First-principles data

Compound & Space group & Case & experimental value & Theory & Remark & Result \\
\hline
theta-Al$_2$O$_3$ & - & +1.12% shear strain between [001] and [010] & unstrained Al2O3 (corundum, R-3c): highest zone-centre phonon = 751 cm⁻¹ (ceramic, Raman backscattering) & MACE-MPA-0 (machine-learned potential) & without LO-TO splitting & highest zone-center phonon frequency 795 cm⁻¹ \\
In2AlAs3 & Cc & +2% biaxial strain in the (010) plane & - & PET-OMAD-S (machine-learned potential) & - & volume 27.0 Å³ per atom \\
TiNbO4 & P21/c & - & - & WC & doubtful: it includes the strain energy of another functional's geometry & formation energy -2.69 eV per atom \\
monoclinic Fe1 Li1 O2 Rb1 & C2/m, monoclinic & - & - & DFT-r2SCAN & - & net magnetic moment 0.00 μB per atom \\